C15 ZrFe2 (space group Fd-3m)
functional: LAK
volume per atom: 16.1 Å³/atom
expt.: volume = 14.83 Å³/atom (diffraction)

enargite-type copper thiophosphate
functional: vdW-DF2
formation energy from the elements: -0.32 eV per atom

tetragonal AGS
functional: r2SCAN+D3
remark: the highest polar mode's
zone-center transverse-optic mode frequency ω$_{TO}$: 368 cm^-1

Nd2Ti2O7 (space group P21)
functional: HSE06+D3
unit-cell parameter a: 7.605 angstrom
b-axis lattice constant: 5.427 angstrom
c: 12.927 angstrom
interaxial angle β: 98.52 deg
expt.: a = 7.67, b = 5.46, c = 12.99 Å (on the paper's own axes)

Cd$_2$SrSb$_2$ (space group P$\bar{3}$m1)
functional: DFT-PBE
volume per atom: 31.4 Å³/atom
expt.: volume = 30.04 Å³/atom (diffraction)

monoclinic copper(II) oxide
functional: BLYP
μ$_{spin}$(Cu): 0.00 μB
expt.: ordered moment = 0.65 μB (for Cu)

V5Si3 (space group I4/mcm)
functional: SCAN
unit-cell parameter a: 9.349 angstrom
c: 4.702 angstrom
expt.: a = 9.428, c = 4.755 Å (tetragonal)

Pb$_3$Sc$_5$ (space group P6$_3$/mcm)
functional: vdW-DF-cx
unit-cell parameter a: 8.456 angstrom
c: 6.104 angstrom
expt.: a = 8.467, c = 6.158 Å (diffraction)

α-aluminium hydride
functional: HSE06+D3
theoretical band gap E$_g$: 3.91 eV
expt.: optical gap = 3.72 eV (powder, UV-vis diffuse reflectance absorption edge)

Fe2Ge3 (space group P-4c2)
functional: MS2
unit-cell parameter a: 5.470 angstrom
c: 8.911 angstrom
expt.: a = 5.599, c = 8.953 Å (single crystal, 298 K, single-crystal X-ray diffraction)

cubic cesium lead trichloride
functional: PBE+D3
polycrystalline shear modulus G: 10.1 GPa
E (polycrystalline average): 26.6 GPa
ν$_{iso}$: 0.315
C$_{11}$: 55.7 GPa
C$_{12}$: 8.0 GPa
C$_{13}$: 8.0 GPa
expt.: shear modulus = 5.67 GPa (cubic perovskite, 323 K, Hill average of single-crystal constants, pulse ultrasonic elastic constants), Poisson's ratio = 0.373 (cubic perovskite, 323 K, Hill average of single-crystal constants, pulse ultrasonic elastic constants)

NaBrO3 (space group P213), on the r2SCAN+D4 structure
functional: DFT-r2SCAN
high-frequency dielectric constant: 2.70

rock-salt zirconium mononitride
functional: BLYP
volume per atom: 12.5 Å³/atom
expt.: volume = 11.99 Å³/atom (diffraction)

tetragonal TlInSe2 (space group I4/mcm)
functional: r2SCAN0
bulk modulus K: 29 GPa

manganese(II) tungstate (space group P2/c), after r2SCAN+U structural relaxation
functional: r2SCAN+U with independent particles and HSE06's gap, at long wavelengths
refr. index: 2.25
optical birefringence: 0.172
expt.: refractive index = 2.22 (huebnerite, at 589 nm), size of the birefringence = 0.13 (hübnerite, single crystal, at 589 nm)

chalcopyrite FeAgSe$_2$ (space group I$\bar{4}$2d)
functional: optB86b-vdW
unit-cell parameter a: 5.877 angstrom
c: 10.855 angstrom

lacunar spinel V$_4$AlS$_8$ (space group F$\bar{4}$3m)
functional: r2SCAN+rVV10
cohesion energy: 4.93 eV per atom

D024 Pd$_3$Zr (space group P6$_3$/mmc)
functional: B3LYP
volume per atom: 16.7 Å³/atom
expt.: volume = 15.74 Å³/atom (diffraction)

GdAlO3 perovskite (space group Pnma)
functional: vdW-DF2
formation energy from the elements: -3.59 eV per atom
expt.: formation enthalpy = -1785 kJ/mol (perovskite, 298 K)

zinc arsenide (space group P4$_2$/nmc)
functional: BLYP
unit-cell parameter a: 8.654 angstrom
c: 12.328 angstrom
expt.: a = 8.32, c = 11.76 Å (Zn3P2 type)

cesium hexafluorohafnate (space group P$\bar{3}$m1)
functional: RPBE
remark: the highest polar mode's
zone-center transverse-optic mode frequency ω$_{TO}$: 428 cm^-1

monoclinic Cu2GeS3 (space group Cc)
functional: r2SCAN-L
formation energy from the elements: -0.38 eV per atom
expt.: formation enthalpy = -213.7 kJ/mol (298 K, EMF with Cu4RbCl3I2 solid electrolyte)

delta-dinickel silicide
functional: DFT (LDA)
volume per atom: 10.3 Å³/atom
expt.: volume = 10.87 Å³/atom (diffraction)

orthorhombic perovskite sodium magnesium fluoride
functional: revPBE
unit-cell parameter a: 5.654 angstrom
b-axis lattice constant: 7.903 angstrom
c: 5.523 angstrom
expt.: a = 5.492, b = 7.674, c = 5.365 Å (diffraction, on the paper's own axes)

CaF2-type cobalt disilicide
functional: revTPSS
v$_L$: 7.62 km s⁻¹
transverse sound velocity v$_t$: 3.73 km s⁻¹
Debye characteristic temperature: 536 K
expt.: Debye temperature = 520 K (calorimetric, low-temperature specific heat)

hashemite (barium chromate)
functional: DFT-PBEsol
unit-cell parameter a: 9.033 angstrom
b-axis lattice constant: 5.478 angstrom
c: 7.278 angstrom
expt.: a = 9.117, b = 5.526, c = 7.335 Å (powder X-ray diffraction at ambient conditions, on the paper's own axes)

iridium dioxide (space group P4$_2$/mnm)
functional: revPBE
formation energy from the elements: -0.63 eV per atom
expt.: formation enthalpy = -243 kJ/mol (298 K, Barin thermochemical tables)

terbium vanadate (space group I4$_1$/amd)
functional: r2SCAN+D4
C$_{33}$: 332 GPa
C$_{44}$: 49.2 GPa
C$_{66}$: 16.4 GPa
expt.: C66 = 13.1 GPa

iron(II) chromite (space group Fd$\bar{3}$m)
functional: r2SCANh
formation energy from the elements: -2.27 eV per atom
expt.: formation enthalpy = -1444.7 kJ/mol, or -2.139 eV/atom (chromite, 298 K)

Ru$_3$Ba$_4$O$_{10}$ (space group Cmce)
functional: B3LYP
remark: in its own antiferromagnetic order
net magnetic moment μ: 0.00 μ_B/atom

D024 Pd$_3$Hf
functional: r2SCANh
formation energy from the elements: -0.95 eV per atom
expt.: formation enthalpy = -354 kJ/mol

Sc$_2$CdS$_4$ (space group Fd$\bar{3}$m)
functional: r2SCAN+rVV10
cohesion energy: 4.98 eV per atom